Calculated properties

With GGA-PBEsol, we obtain for SrPdF6 (Fm-3m) (biaxial ε∥ = +2%, (001) plane) a volume of 20.4 Å³ per atom. With r²SCAN, we obtain for Ti3NbMoGa3 (P4mm) a volume of 16.1 Å³ per atom. Calculations on Pb2MgSSe2 (Imm2) (+1.5% uniaxial strain along [100]) with PET-OMat-S (machine-learned potential) yield a volume of 26.2 Å³ per atom. Measurements on MgAl2S4 (Pnma) find a volume of 19.10 Å³/atom (diffraction). Calculations on magnesium thioaluminate (R-3m) with rVV10 yield a volume of 21.0 Å³ per atom.